Calculated properties

DFT-LDA run on monoclinic AgLi5Cl6 (space group C2/m, #12), (010) plane strained biaxially by +2% finished: energy relative to the unstrained cell = 2.857 meV/atom, mean in-plane stress, positive in tension = 1.519 GPa
HSE06@PBE run on anatase-type tin(IV) oxide, [110] axis strained uniaxially by -3% finished: calculated band gap = 3.27 eV; vs observed: unstrained SnO2 (phase not stated): band gap = 3.6 eV (macroscopic bulk)
DFT (PBE) run on monoclinic Nb5Ti2 (space group C2/m, #12), (001) plane strained biaxially by -1% finished: volume = 17.7 Å³/atom
DFT (PBE) run on orthorhombic Ge2N2O (space group Cmc2_1, #36) (remark: doubtful: it includes the strain energy of another functional's geometry) finished: formation energy = -0.49 eV/atom
DFT-LDA run on hexagonal Ge2Sb2Te5 (space group P-3m1) (remark: doubtful: the k-points may have missed a band edge, or a crossing of bands) finished: calculated band gap = 0.25 eV; vs observed: optical gap = 0.5 eV (hexagonal)
HSE06@PBE run on trigonal ZnCd3S4 (space group P3m1, #156), (0001) plane strained biaxially by -1.2% finished: calculated smallest direct gap = 2.321 eV
PBE+D3(BJ) run on trigonal Al4Se3S (space group P3m1, #156), (0001) plane strained biaxially by -1.5% finished: lattice constant a = 3.630 Å, lattice constant c = 16.23 Å, density = 3.378 g/cm³, mean distance to the nearest neighbour = 2.404 Å, shortest distance from Se to its first shell of neighbours = 2.426 Å, longest distance from Se to its first shell of neighbours = 2.427 Å
vdW-DF-cx run on rhombohedral GaInS3 (space group R32, #155), biaxially strained by +1.6% in the (0001) plane, cell otherwise fixed finished: calculated smallest direct gap = 0.397 eV; vs observed: unstrained GaInS3 (P61): band gap = 2.73 eV (imaging spectroscopic ellipsometry)
DFT (PBEsol) run on monoclinic Na2H2SbI (space group Pm, #6) finished: formation energy = -0.54 eV/atom
DFT-LDA run on trigonal VNaS2 (space group P-3m1, #164) finished: net magnetic moment = 0.50 μB/atom
MS2 run on tetragonal Ga2Pd2Sr (space group I4/mmm, #139) finished: density of states within about 0.2 eV of the Fermi level = 0.518 states/eV per atom
DFT (r2SCAN) run on hexagonal VCsBr3 (space group P6_3/mmc, #194), (10-10) plane strained biaxially by +3% (remark: not the ground state) finished: largest spin moment on one atom = 2.590 μB, energy relative to the unstrained cell = 6.269 meV/atom, mean in-plane stress, positive in tension = 0.963 GPa; vs observed: unstrained VCsBr3 (P63/mmc): ordered moment = 1.87 μB (for V, at a low temperature, by neutron scattering)
vdW-DF-cx run on L12 Rh3Nb finished: elastic constant C44 = 203.1 GPa, Poisson's ratio (Hill average) = 0.257, longitudinal speed of sound in a polycrystal = 6.563 km/s, transverse speed of sound in a polycrystal = 3.755 km/s, elastic Debye temperature = 510.9 K
PET-OMAD-S (machine-learned potential) run on tetragonal Pb3Si (space group P-4m2, #115) finished: bulk modulus = 35 GPa
PET-MAD-S 1.6 (machine-learned potential) run on orthorhombic SnSiO4 (space group Cmmm, #65), (010) plane strained biaxially by +1% finished: volume = 10.1 Å³/atom
DFT (PBEsol) run on GaInAl2N4 (space group P4/mmm) finished: elastic constant C33 = 348.3 GPa, elastic constant C44 = 192.9 GPa, Poisson's ratio (Hill average) = 0.226, longitudinal speed of sound in a polycrystal = 8.213 km/s, transverse speed of sound in a polycrystal = 4.888 km/s, elastic Debye temperature = 751.4 K